Simulation summary

D019 Fe3Ge by r2SCAN-L → total magnetic moment per atom 1.6 μB/atom [experimental value: saturation moment per atom = 1.637 μB (hexagonal DO19, 5 K, VSM magnetometry)]
cubic dicobalt silicide (Fm-3m, cubic) by AM05 → total magnetic moment per atom 0.2 μB/atom
VMo2TaSe8 (P3m1) by r2SCAN+rVV10 → total magnetic moment per atom 0.1 μB/atom
Hf3TiFe2 (Amm2) by rMS-RPBEl → total magnetic moment per atom 0.2 μB/atom